compound  space group  system  method  result  experimental value
TaOsSi  Pnma, #62  -  r²SCAN  magnetic moment 0.00 μB/atom  -
K2Sr2W3O12  P1  -  r²SCAN  formation energy -2.61 eV/atom  -
CaTiN2  I-42d, #122  -  HSEsol  volume 13.9 Å³/atom  CaTiN2 (Pmmn): volume 13.41 Å³/atom (293 K, diffraction)
CuMn(CO3)2  P-1, #2  -  r2SCAN+U  computed least direct gap 0.82 eV  -
Cr3O8  P-1  element: Li  r²SCAN  mean binding energy of Li in the voids 4.75 eV per atom; mean voltage on filling with Li 4.75 V; swelling on filling with Li -6.9 %; energy above rivals once filled with Li -23 meV per atom; mean voltage of filling it with Li 4.75 V  -
ScSeI  P3m1  -  HSE06  computed band gap 2.87 eV  -
LaAc3Fe4O12  R-3c, #167  -  r2SCAN linear response, Monte Carlo  Néel temperature by linear response 698 K  -
Cs2PbO3  Cmcm  -  HSEsol  magnetic moment 0.00 μB/atom  -
HfMnH3  Cmcm, #63  -  PBEsol+DMFT at 600 K with a fixed double counting, paramagnetic  paramagnet's gap by DMFT 0.0 eV; mass enhancement by DMFT 1.8; electronic heat capacity coefficient γ by DMFT, per formula unit 10.7 mJ/(mol K²); instantaneous local moment by DMFT 1.87 μB; lasting local moment by DMFT 0.6 μB  -
ZrGeP  P4/nmm, #129  -  r²SCAN  shear modulus 54 GPa; Young's modulus 142 GPa  -
Cs4BeP2  C2/m  -  r2SCAN+rVV10  magnetic moment 0.00 μB/atom  -
Fe5Co3  Cmmm  -  r²SCAN  density 8.29 g/cm³; energy above competing phases 0 meV/atom; cohesive energy 4.87 eV/atom; states at Fermi level 0.27 per eV per atom  -
CsSnBSe3  P-1, #2  -  r2SCAN+rVV10  computed least direct gap 2.13 eV  -
Li2CdSnS4  Pmn2_1, #31  -  PBE  formation energy -0.88 eV/atom  -
TiOI  Pmmn, #59  -  r2SCAN+U+rVV10  formation energy -2.15 eV/atom  -
CaMgSiO4·H2O  Cc, #9  -  r2SCAN+rVV10  volume 10.6 Å³/atom  -
Li2FeH7  Fmm2, #42  -  r²SCAN  volume 7.5 Å³/atom  -
orthorhombic lanthanum vanadite  -  -  r2SCAN+U  formation energy -3.27 eV/atom  -
CaCu2S2  P-3m1, #164  -  r2SCANh  computed least direct gap 2.34 eV; density 4.47 g/cm³; energy above competing phases -2 meV/atom  -
CdAs2P2  P21/c  -  r²SCAN  formation energy -0.08 eV/atom  -
C49 hafnium digermanide  -  -  PBE  formation energy -0.47 eV/atom  -
SrAgTeF  P4/nmm, #129  -  r2SCANh  computed least direct gap 2.39 eV; density 6.26 g/cm³; energy above competing phases -21 meV/atom  -
NiMn(CN)4  Immm, #71  -  r²SCAN  volume 15.6 Å³/atom  -
NaOs2Cl6  C2/m, #12  -  r²SCAN  formation energy -0.72 eV/atom  -
Rb2KTaSe4  Cmc2_1, #36  -  r²SCAN  volume 35.3 Å³/atom  -
AcSbSiO6  P312, #149  -  r²SCAN  magnetic moment 0.00 μB/atom  -
Bi2ONF  Pnma, #62  -  r2SCAN+D4  magnetic moment 0.00 μB/atom  -
Li2PbF6 (lithium hexafluoroplumbate)  P-31m, #162  -  r2SCAN+rVV10  magnetic moment 0.00 μB/atom  -
triclinic copper tungstate  -  -  r²SCAN  magnetic moment 0.00 μB/atom  -
ZrOSe  P4/nmm, #129  -  GW (G0W0@r2SCAN)  computed band gap 1.59 eV  -
LaCoSn  P4/nmm, #129  -  PBE  largest atomic moment 0.87 μB; magnetisation 0.13 T; size of the spin polarisation at Fermi level 17 %; lead of parallel spins over the best other order 0.0 meV per magnetic atom  -
MnBrCl  Pnma, #62  -  r2SCAN+U  formation energy -1.44 eV/atom  -